Q: What does HSE06 give for rhombohedral InSTi₂(112̄0) surface (R3m) (slab thickness = 5.0 Å)?
A: The calculated band gap Eg is 0.00 eV.

Task: estimate the HSE06 result for the (100) surface of BaMgBiF (P4/nmm) (11.6 Å film).
Answer: calculated band gap Eg 1.16 eV
Experiment gives bulk BaMgBiF (LaOAgS-type (1111) tetragonal, P4/nmm) a band gap of 0.9 eV (powder, diffuse reflectance).